LiMgF3 [Pna21] / r2SCAN meta-GGA / calculated band-gap energy: 8.55 eV
bismuth sulphide [R-3c] / HSE06 hybrid DFT / calculated band-gap energy: 1.48 eV [expt.: Bi2S3 (orthorhombic, Pnma): band gap 1.3 eV]
C<sub>2</sub>Cl<sub>4</sub>F<sub>2</sub> [C2/m] / HSE06 hybrid DFT / calculated band-gap energy: 6.44 eV
SrCu2ThTe4 [C2/m] / HSEsol / calculated band-gap energy: 1.03 eV
lithium magnesium germanate [P2/m] / HSE06 hybrid DFT / calculated band-gap energy: 5.51 eV [expt.: Li2MgGeO4 (orthorhombic Pmn2_1, Pmn21): band gap 5.47 eV (powder, 300 K, diffuse reflectance spectroscopy)]
RaAl<sub>2</sub>Se<sub>4</sub> [C2] / HSEsol / calculated band-gap energy: 3.45 eV
V<sub>2</sub>ReRh<sub>9</sub> [R3m] / r2SCAN meta-GGA / calculated band-gap energy: 0.00 eV
LiScSe2 [P42/mmc] / DD-r2SCANH with spin-orbit coupling / calculated band-gap energy: 1.74 eV
LiAlS2 [P212121] / r2SCAN meta-GGA / calculated band-gap energy: 4.32 eV
ScAl<sub>2</sub>P<sub>3</sub> [Cmc2<sub>1</sub>] / r2SCANh / calculated band-gap energy: 2.37 eV
Sr<sub>3</sub>Pr<sub>4</sub>O<sub>9</sub> [R3] / HSE06 hybrid DFT (remark: 4f levels left out) / calculated band-gap energy: 4.74 eV
BaAgAs [P6<sub>3</sub>/mmc] / HSE06 hybrid DFT / calculated band-gap energy: 0.59 eV
As<sub>2</sub>I<sub>4</sub>·H<sub>2</sub>O [P1] / HSE06 hybrid DFT / calculated band-gap energy: 2.62 eV
ZnBe2N2 [C2/m] / r2SCANh / calculated band-gap energy: 3.72 eV
CdSnF6 [R-3] / HSE06 hybrid DFT / calculated band-gap energy: 6.19 eV
LuPdZn<sub>2</sub> [Fm-3m] / r2SCAN meta-GGA / calculated band-gap energy: 0.00 eV
RbAlSb<sub>2</sub> [P4<sub>2</sub>/ncm] / HSE06 hybrid DFT / calculated band-gap energy: 1.45 eV
CaHf<sub>2</sub>O<sub>2</sub> [R-3m] / r2SCAN meta-GGA / calculated band-gap energy: 0.00 eV
SrB2O4 [C2/c] / r2SCAN meta-GGA / calculated band-gap energy: 5.62 eV
KClF<sub>2</sub> [R-3m] / GGA-PBE / calculated band-gap energy: 3.09 eV
erbium trichloride [P6<sub>3</sub>/m] / HSE06 hybrid DFT (remark: 4f levels left out) / calculated band-gap energy: 5.11 eV
Lu<sub>2</sub>HgF<sub>8</sub> [Cmcm] / HSE06 hybrid DFT / calculated band-gap energy: 5.36 eV
SrCa<sub>3</sub>Sn<sub>2</sub> [I-42d] / HSE06 hybrid DFT / calculated band-gap energy: 1.04 eV
cristobalite-type boron arsenate / HSE06 hybrid DFT / calculated band-gap energy: 6.83 eV
Cs<sub>2</sub>Ac<sub>3</sub>SbTe<sub>4</sub> [R-3m] / r2SCAN+rVV10 / calculated band-gap energy: 1.25 eV
Rb2FeTiO4 [Cmc21] / r2SCAN+U / calculated band-gap energy: 2.42 eV
Fe<sub>11</sub>O<sub>16</sub> [P2/m] / r2SCAN+U / calculated band-gap energy: 0.69 eV
KYO<sub>2</sub> [R-3m] / HSE06 hybrid DFT / calculated band-gap energy: 5.62 eV
Tl<sub>3</sub>(NO<sub>3</sub>)Br<sub>2</sub> [Amm2] / HSE06 hybrid DFT / calculated band-gap energy: 2.47 eV
La(CN<sub>2</sub>)F [Cmcm] / r2SCAN+rVV10 / calculated band-gap energy: 3.10 eV
HfMnFe<sub>4</sub> [F-43m] / r2SCAN meta-GGA / calculated band-gap energy: 0.00 eV
Al2AsP [Pmc21] / HSEsol / calculated band-gap energy: 2.29 eV